DFT results

n = 3 Ruddlesden–Popper Sr4Ti3O10, +1% biaxial strain in the (001) plane, other dimensions held by r2SCAN+D3(BJ) (remark: without LO-TO splitting) => highest zone-center phonon frequency 743 cm-1
Pb2CdS2Se (#8) by LC-ωPBE+SOC => calculated band gap 4.86 eV
Co-Cu-Al compound Co2CuAl (#139) by DFT-PBEsol => bulk modulus 184 GPa
NbIrTiAl (F-43m) by DFT-HSE06 (remark: not the ground state) => formation energy -0.69 eV/atom
yttrium indium gallium selenide (Y4In3GaSe2) (#6), +2.4% uniaxial strain along [010] by DFT-HSE06 => calculated band gap 0.00 eV
MgZn2In2O6 (R3m) by DFT (LDA) (remark: doubtful: it includes the strain energy of another functional's geometry) => formation energy -1.84 eV/atom
mercury scandium gold silicide (HgScAu2Si2) (#38) by rMS-RPBEl => volume 18.3 Å³/atom
Ba-Mg-Au-Ga compound BaMgAuGa2 (#44) by DFT-HSE06 => formation energy -0.52 eV/atom
FeB-type titanium monosilicide (#62), +1% biaxial strain in the (001) plane by DFT-PBEsol => lowest optical phonon at the zone centre (negative if imaginary) 171.4 cm⁻¹
NiAs-type aluminum arsenide (#194), +2.4% biaxial strain in the (0001) plane by PET-MAD-S 1.6 (machine-learned potential) => lowest optical phonon at the zone centre (negative if imaginary) 152.9 cm⁻¹
KNa2TlBrCl3 (#6), +1.5% biaxial strain in the (001) plane by DFT-r2SCAN => energy relative to the unstrained cell 1.128 meV/atom, mean in-plane stress, positive in tension 0.424 GPa
Ag2ZnSiO4 (#7) by DFT-HSE06 => shortest distance from O to its first shell of neighbours 1.632 Å, longest distance from O to its first shell of neighbours 1.642 Å
KClF6 (#148) by WC => calculated smallest direct gap 3.399 eV
francium yttrium indium iodide (Fr2YInI6) (#225) by r2SCAN+D3(BJ)-ATM => calculated smallest direct gap 2.619 eV
SnSi6C2Ge5 (#160) by MACE-MPA-0 (machine-learned potential) (remark: without LO-TO splitting) => highest zone-center phonon frequency 636 cm-1
CsCaInBr2Cl4 (#5) by PET-OMat-S (machine-learned potential) => shear modulus (Hill average) 4.03 GPa, Young's modulus (Hill average) 10.79 GPa, Poisson's ratio (Hill average) 0.338, longitudinal speed of sound in a polycrystal 2.403 km/s, transverse speed of sound in a polycrystal 1.189 km/s, elastic Debye temperature 118.0 K
LaAgCuAl3 (P-6m2), on the lattice of LaAgCuZn3 by DFT-r2SCAN => mean distance to the nearest neighbour 2.723 Å, mean distance from the Al site to its 8 nearest neighbours 2.676 Å
ordered Mo0.375W0.625 (#65) by DFT-HSE06 => density of states within about 0.2 eV of the Fermi level 0.375 states/eV per atom
palladium diselenide (#205), at 8 GPa by SG4 (remark: without LO-TO splitting) => highest zone-center phonon frequency 228 cm-1; vs observed: PdSe2 (orthorhombic puckered pentagonal layered, Pbca) at ambient pressure: highest zone-centre phonon 271.5 cm⁻¹ (300 K, Raman)
Mg2Cd4S3Se3 (#156), +2% biaxial strain in the (0001) plane, other dimensions held by DFT-PBEsol => energy relative to the unstrained cell 7.607 meV/atom, mean in-plane stress, positive in tension 2.279 GPa
Sc-Co-In compound Sc2CoIn (#123), -0.5% biaxial strain in the (100) plane by DFT-r2SCAN => lowest optical phonon at the zone centre (negative if imaginary) 123.0 cm⁻¹
magnesium bismuth fluoride (MgBi2F8) (#12) by rVV10 => mean electron effective mass 1.41 m_e
Ti-Co-In compound Ti2CoIn (#216) by HSEsol (remark: doubtful) => largest spin moment on one atom 1.628 μB
Hf2Ti3NbN6 (P-3m1) by DFT-HSE06 => calculated band gap 0.00 eV